Computed values

CdZn2O3 [P63mc], As substituting for O (next to 3 Cd and 1 Zn), 1 in 18 by LAK (remark: doubtful: the moment doesn't fit the electron count, so bands are partly filled on this k-mesh) => total spin moment per cell 1.11 Bohr magnetons, max. atomic spin moment m<sub>s</sub> 0.380 Bohr magnetons
YInGe2O7 [C2] by LDA => volume per atom 13.1 Å³ per atom
hafnium zirconium selenide (HfZrSe<sub>4</sub>) [C2/m], free-standing 2D crystal, 1 layer thick by WC (remark: doubtful: it includes the strain energy of another functional's geometry) => E<sub>f</sub> -1.33 eV per atom
hawleyite (CdS) by RPBE => incompressibility 48 GPa; vs observed: CdS (P63mc): bulk modulus 62 GPa
titanium tantalum niobium carbide (Ti<sub>2</sub>TaNbC<sub>4</sub>) [R3m], neutral antisite Ta on the Nb sublattice (TaNb), 32 atoms per supercell by PBEsol => density of states within about 0.4 eV of the Fermi energy 0.294 states/eV per atom
PtNiSi2 [Pmn21], (100) surface, 3.5 Å film by PBEsol => density of states within about 0.2 eV of the Fermi energy 0.654 states/eV per atom
Si<sub>2</sub>N<sub>2</sub>O [Cmc2<sub>1</sub>], (010) face, 5.5 Å slab by PBE+D4 => conduction band minimum below the vacuum level 3.75 eV
MoCr2Ge6 [C222] by PBE => E<sub>f</sub> 0.04 eV per atom
rammelsbergite (NiAs<sub>2</sub>), (100) face, 4.7 Å slab by PBEsol => density of states within about 0.2 eV of the Fermi energy 0.636 states/eV per atom
scandium yttrium indium oxide (Sc<sub>2</sub>YInO<sub>6</sub>) [R3] by r²SCAN => arithmetic mean of the Voigt and Reuss shear moduli 72.76 GPa, E<sub>Hill</sub> 191.3 GPa, ω<sub>max</sub>(Γ) of the simulation cell 622.5 1/cm, ν (Hill average) 0.315, polycrystalline longitudinal elastic wave velocity v<sub>l</sub> 7.245 km/s, isotropic aggregate V<sub>S</sub> 3.768 km/s
In<sub>5</sub>GaTe<sub>5</sub>Se, free-standing 2D crystal by LAK => valence band maximum below the vacuum level 5.67 eV
titanium molybdenum aluminum carbide (Ti<sub>3</sub>Mo<sub>3</sub>Al<sub>2</sub>C<sub>4</sub>) [P3m1] by PBE => density of states within about 0.4 eV of the Fermi energy 0.428 states/eV per atom
rhombohedral WS<sub>2</sub>, free-standing 2D crystal, 2L by HSE06 (remark: doubtful) => valence band maximum below the vacuum level 5.62 eV; vs observed: WS2 (R3m): ionisation energy 5.74 eV (film, 1 layer)
Au-Cu-Sn compound Au<sub>5</sub>CuSn<sub>6</sub> [P-3m1], (10-10) face, 7.5 Å slab by vdW-DF-C09 => density of states within about 0.2 eV of the Fermi energy 0.553 states/eV per atom
Hf<sub>4</sub>SeS<sub>7</sub>, free-standing 2D crystal by PBEsol (remark: doubtful: the cell and its end members may not have kept one structure) => enthalpy of mixing from the two-dimensional end members HfSe<sub>2</sub> and HfS<sub>2</sub> of the same structure type -0.126 meV/atom
InGa2AlO6 [R3], Hg substituting for Al, 1 in 4 by PBE => unit cell dimension a 5.204 Å, c lattice constant 13.95 Å, mean dopant–neighbour distance over the 6 closest atoms 2.291 Å, atomic volume change ΔΩ/Ω<sub>0</sub> 4.565 %